DFT results

- Zr3P2S3 in P-62m, hexagonal, -1.5% strain applied along the [0001] axis: PW91 DOS within ~0.2 eV of EF 0.184 states/eV per atom
- face-centered cubic Co, (001) plane strained biaxially by +2.4%, remaining dimensions unchanged: PW91 DOS within ~0.2 eV of EF 1.243 states/eV per atom, mean Fermi speed 3.588 10⁵ m/s, spin polarisation of the electronic states near the Fermi level -74.43 %, maximum local spin moment 1.756 μ_B [experiment: Co (cubic close-packed (fcc), nanocrystalline, Fm-3m): ordered moment = 1.8 μB (film, 21.6 nm, for Co, 300 K, SQUID magnetometry)]